First-principles data

Task: estimate the rVV10 result for C<sub>2</sub>I<sub>4</sub>O<sub>2</sub>Pt<sub>2</sub> in C2/c, No. 15 (at 2 GPa).
Answer: volume 25.4 Å³/atom

Q: What does r²SCAN give for Ga<sub>2</sub>Ca<sub>2</sub>O<sub>5</sub> in Ima2, No. 46 ((001) in-plane biaxial strain of -1%)?
A: The volume is 12.0 Å³/atom.

Q: What does MACE-MPA-0 (machine-learned potential) give for BaCu2S2 in I4/mmm?
A: The volume is 19.8 Å³/atom.
Measurements on BaCu2S2 (Pnma) find a volume of 19.51 Å³/atom (diffraction).

Task: estimate the HSE06 result for CsKI2O6 in Pm.
Answer: volume 19.6 Å³/atom

Task: estimate the HSE06 result for MgCdGe2As4 in C2 (C2 order).
Answer: volume 25.0 Å³/atom

Task: estimate the PBEsol result for Zn<sub>3</sub>Hg<sub>3</sub>S<sub>4</sub>Se<sub>2</sub> in P3m1, No. 156 (+1.5% axial strain in the [11-20] direction).
Answer: volume 23.4 Å³/atom

Task: estimate the r2SCAN+D3(BJ) result for ordered BeCl<sub>1.5</sub>I<sub>0.5</sub> in Cm, No. 8.
Answer: volume 26.1 Å³/atom

Task: estimate the SevenNet-l3i5 (machine-learned potential) result for Sn4GeSiC2 in Pm (+3% uniaxial strain along [100]).
Answer: volume 24.4 Å³/atom

Q: What does PET-OMAD-S (machine-learned potential) give for scandium monobismuthide in P2<sub>1</sub>3, No. 198?
A: The volume is 24.6 Å³/atom.

Q: What does PBEsol give for mercuric tungstate in Cmcm, No. 63?
A: The volume is 13.5 Å³/atom.
As measured, HgWO4 (C2/c) has a volume of 13.47 Å³/atom (295 K, diffraction).

Task: estimate the LDA result for AlSbSe<sub>2</sub>Te in P3m1, No. 156.
Answer: volume 25.0 Å³/atom

Q: What does PBEsol give for Pd<sub>7</sub>Ge<sub>4</sub> in Imm2, No. 44?
A: The volume is 15.1 Å³/atom.